DFT results

Compound	Symmetry	Theory	Formation energy [eV per atom]	experiment
AlSc2Si2	Immm, orthorhombic	r²SCAN	-0.73	-
MoSrBa2O6	I4/m, tetragonal	HSE	-2.65	-
PdNa2C2	Fddd, orthorhombic	r²SCAN+rVV10	0.06	-
double perovskite AuAgCs2Cl6	I4/mmm, tetragonal	GGA-PBE	-1.14	-
Mn6Ni5Rb6O23	P1, triclinic	r²SCAN+U	-1.59	-
ordered NbBr0.5Cl0.5	P-6, hexagonal	r²SCAN+rVV10	-0.71	-
Tl3Cs2I5Br2	P4/mmm, tetragonal	r²SCAN+rVV10	-1.03	-
Y2SrSe4	C2/m, monoclinic	HSEsol	-2.22	-
HoNaO2	R-3m, rhombohedral	GGA-PBEsol	-2.88	-
NbAu3Te4	P-42m, tetragonal	r²SCAN+rVV10	-0.16	-
CsAg3Te2	P-3m1	r²SCAN	-0.44	-
AlCo2Ge2	P-3m1, trigonal	r²SCAN	-0.17	-
TiK2Se3	Cmc2_1, orthorhombic	r²SCAN	-1.45	-
Ti2Cs4S7	C2, monoclinic	r²SCAN+rVV10	-1.52	-
trivanadium heptoxide (V3O7)	P1, triclinic	r²SCAN	-2.52	V3O7 (C2/c): formation enthalpy = -2327.9 kJ/mol (298 K)
zabuyelite (lithium carbonate)	-	r²SCAN+rVV10	-2.04	formation enthalpy = -1200 kJ/mol (thermochemical compilation)
AgErTe2	P3m1, trigonal	r²SCAN	-1.05	-
strontium metatantalate (SrTa2O6)	Pbcn, orthorhombic	r²SCAN+rVV10	-3.30	-
MnSr2Ge2O7 melilite	-	r²SCAN+U	-2.51	-
SnNaS2	R-3m, rhombohedral	r²SCAN	-0.81	-
AlLi2NaH6	P2_1, monoclinic	r²SCAN	-0.30	-
Cd3K2CsSb3	P6_3/mcm, hexagonal	r²SCAN+rVV10	-0.49	-
Mn2ThAs2	I4/mmm, tetragonal	r²SCAN	-0.78	-
sodium hydroxide (NaOH)	P4_122, tetragonal	GGA-PBE	-1.31	NaOH (Cmcm): formation enthalpy = -425.8 kJ/mol, or -1.471 eV/atom (298 K)